Calculated properties

| Compound | Space group | Case | Functional | Remark | Result | lab value |
|---|---|---|---|---|---|---|
| a-SiO2 (4.1 OH/nm²) | - | reaction O-H* + Ru(EtCp)2 → O-Ru(EtCp)* + EtCpH (Ru(EtCp)2 = bis(ethylcyclopentadienyl)ruthenium) at a full inhibitor layer of butyl(dimethylamino)dimethylsilane (bound by SiMe2(nBu)(NMe2) + H* → SiC6H15* + C2H7N; 2.1 per nm²), 1.45 nm² cell | ωB97M-V//r²SCAN+rVV10 | not checked against measurements; one patch of a glass that a learned potential made; the separated products may be too high; the slab has a lower form | reaction energy (from the separated reactants to the separated products) 2.33 eV | - |
| amorphous GaZnO_x (Ga/Zn = 1/2) | - | O atom (neighbours Ga at 1.86 Å (which has 4 O), Zn at 1.97 Å (4 O), Zn at 2.01 Å (4 O), Zn at 2.34 Å (4 O); 1.54 Å from the defect) at an O vacancy (charge +2; the missing O was bonded to 2 Ga and 2 Zn; nearest metals Zn at 1.6 Å, Zn at 2.1 Å, Ga at 2.4 Å, Ga at 2.9 Å and Zn at 3.1 Å) | HSE06 on r²SCAN geometries | such values missed their lab check; a learned potential made the glass; includes a lasting rearrangement of the glass | quadrupole coupling C_Q of ¹⁷O 4.39 MHz; field-gradient asymmetry η 0.49 | - |
| LaOs2 | P63/mmc | r2SCAN structure | r²SCAN | - | product ρλ of resistivity and mean free path (constant mean free path, along a) 11.8 ×10⁻¹⁶ Ω m²; product ρλ of resistivity and mean free path (constant mean free path, along c) 13.3 ×10⁻¹⁶ Ω m²; product ρλ of resistivity and mean free path (constant mean free path, from the conductivity's mean over directions) 12.2 ×10⁻¹⁶ Ω m² | - |
| low-density a-InGaZnO4 (ρ = 5.24 g/cm³) | - | O atom (bonded to 2 Ga and 1 Zn; 2.72 Å from the defect) at an O vacancy holding one H (charge +1; as H on metal; the missing O was bonded to 2 Ga and 1 Zn; nearest metals Ga at 1.7 Å, Ga at 1.8 Å, Zn at 3.4 Å, Ga at 3.9 Å and In at 3.9 Å) | r²SCAN | not checked against measurements; a learned potential made the glass; without the cell's charged background, about 0.2 eV higher per unit of positive charge; with the core hole its sign may differ | initial-state O 1s binding-energy shift (relative to its element's mean in the defect-free film) 0.28 eV; initial-state O 1s binding-energy shift (relative to the same atom without the defect) 0.18 eV | - |
| Pt | Fm-3m, cubic | (110) surface plane, 15.3 Å slab, with a stepped cut in a cell of 2.79 × 7.88 Å | r²SCAN | a lower, probably false magnetic state was set aside | work function 5.5 eV | work function 5.53 eV (single crystal, (110) face, from a critical review of measurements) |
| Ge(111):Br (1 Br per top Ge) | - | etch step (*Ge)3GeBr + HBr(g) → (*Ge)2GeBr2 + *GeH (HBr breaking the Ge-Ge back bond), 1.25 nm² cell | r²SCAN+rVV10 | this method missed its lab check on barriers | activation barrier (from the adsorbed state) 3.39 eV; transition-state energy (relative to the separated reactants) 3.19 eV; reverse barrier 1.22 eV; overall barrier (largest rise from any state to a later one) 3.39 eV | - |
| the gas-phase reaction ZnMe(NHiPr) → ZnMe(NH2) + propene | - | - | transition-state theory on CCSD(T)//PBE0-D3(BJ) | not checked against measurements | log10 of the high-pressure rate constant in s⁻¹ (200 °C) -16.9; log10 of the high-pressure rate constant in s⁻¹ (300 °C) -11.7; log10 of the high-pressure rate constant in s⁻¹ (400 °C) -8.0 | - |
| monoclinic HfO2 | P21/c | C on O's site, on the O site with 3 Hf neighbours at a mean 2.08 Å, net spin 1 μB at charge +5 and 0 μB at charge +4 | r²SCAN | it has rearranged away from the named sites; one charge is never the lowest (negative U) | mass-weighted displacement ΔQ between the charge states (+5/+4) 12.03 amu^½ Å; largest displacement of an atom between the charge states (+5/+4) 2.39 Å | - |